Simulation summary

[optPBE-vdW] Hf-Re-Fe compound Hf₂Re₃Fe [R-3m, rhombohedral] (remark: doubtful: it includes the strain energy of another functional's geometry): formation energy = -0.37 eV/atom
[LDA] N [P42/mnm], at 4 GPa: calculated band gap = 5.56 eV; vs lab value: N2 (Pa-3): optical gap 8.5 eV (film, 6 K, VUV absorption)
[PBEsol] manganese palladium antimonide MnPd₅Sb [P4/mmm, tetragonal] (remark: without LO-TO splitting): highest zone-center phonon frequency = 227 cm-1
[rVV10] C₅H₅Br₃GaN [P2₁/c, monoclinic]: bulk modulus = 11 GPa
[MACE-MPA-0+D3(BJ) (machine-learned potential)] C₅H₄N₂O₃S₂ [P-1, triclinic], at 1 GPa (remark: doubtful: it relaxed to a cell whose proportions differ from the given one's by over 8%): volume = 11.1 Å³/atom; vs lab value: C5H4N2O3S2 (P-1) at ambient pressure: volume 11.38 Å³/atom (293 K, diffraction)
[r2SCAN] copper tin antimonide Cu₄SnSb [P4mm, tetragonal] (remark: without LO-TO splitting): highest zone-center phonon frequency = 194 cm-1
[rVV10] C₅H₆IN₃O₂ [P2₁2₁2₁, orthorhombic], at 0.5 GPa: volume = 11.6 Å³/atom; vs lab value: C5H6IN3O2 (P212121) at ambient pressure: volume 12.28 Å³/atom (173 K, diffraction)
[MACE-MPA-0 (machine-learned potential)] Y₄PSe₂S [P2/m, monoclinic]: formation energy = -1.87 eV/atom
[PBEsol] MnPt4Co5 [P4/m]: volume = 12.6 Å³/atom
[PBEsol] scandium carbide Sc₅C [R-3m, rhombohedral], +1.5% shear strain between [11-20] and [1-100]: density of states within about 0.2 eV of the Fermi level = 1.373 states/eV per atom, energy relative to the unstrained cell = 0.626 meV/atom, shear stress = 0.644 GPa
[r2SCAN] Li₃ClI₂ [Imm2, orthorhombic]: formation energy = -1.69 eV/atom
[r2SCAN+rVV10] PbBeSTe [I-4m2, tetragonal]: hole mass (harmonic mean over directions) = 0.490 m_e